Calculated properties

SnHg₂ZnTe₄ (R3m, No. 160) by DFT (PBEsol) -> DOS within ~0.2 eV of E_F 0.298 states/eV per atom
CuAlO2 (I-42d) by DFT-LDA -> DOS within ~0.2 eV of E_F 0.389 states/eV per atom
rhombohedral perovskite lanthanum aluminium oxide by PBEsol+D3(BJ) -> calculated energy band gap 3.91 eV [expt.: band gap = 5.6 eV (perovskite)]
VTi2SiC4 (P3m1) by DFT (PBEsol) -> formation enthalpy -0.02 eV per atom
Ni₇Au₂ (P-62m, No. 189) by EAM (force field) -> mean atomic volume 12.6 Å^3/atom
ordered Mg₀.₅Cd₀.₅Ni₂Ga (Cmmm, No. 65) by r2SCAN+rVV10 -> DOS within ~0.2 eV of E_F 0.572 states/eV per atom
CsNaTeSe (P3m1) by PBEsol+D3(BJ) (remark: doubtful: it includes the strain energy of another functional's geometry) -> formation enthalpy -0.81 eV per atom
C₃H₁₂InN (R3m, No. 160), at 3 GPa by PBEsol+D3(BJ)+SOC (remark: doubtful) -> m_e* 2.12 m_e
Pd₆Pt (C2/m, No. 12), on the lattice of Rh6Pt by r2SCAN+rVV10 -> DOS within ~0.2 eV of E_F 1.798 states/eV per atom
weberite-type Gd₃NbO₇ (C222₁, No. 20) by r2SCAN meta-GGA (remark: doubtful: it includes the strain energy of another functional's geometry) -> formation enthalpy -3.61 eV per atom
MnZn₂InN (P4/mmm, No. 123), on the lattice of MnCo2InN by vdW-DF2 -> calculated energy band gap 0.00 eV
ZrCr₆Ge₆ (P6/mmm, No. 191), -2.25% uniaxial strain along [0001] by DFT (PBEsol) -> mean atomic volume 13.4 Å^3/atom
Ac2SeH4 (R-3m) by r2SCAN meta-GGA -> formation enthalpy -1.16 eV per atom
C₁₀H₁₆N₂O₈Pd (P1, No. 1), at 0.5 GPa by rVV10 -> mean atomic volume 8.3 Å^3/atom [expt.: C10H16N2O8Pd (P1) at ambient pressure: volume = 8.65 Å³/atom (200 K, diffraction)]
Sr2MgH6 (P-3m1), +2% uniaxial strain along [11-20], other dimensions held by mBEEF (remark: doubtful) -> harmonic mean of the directional hole effective masses 1.053 m_e
Zr₂Ti₂Fe₂As₃ (Ima2, No. 46) by SevenNet-l3i5 (machine-learned potential) -> formation enthalpy -0.76 eV per atom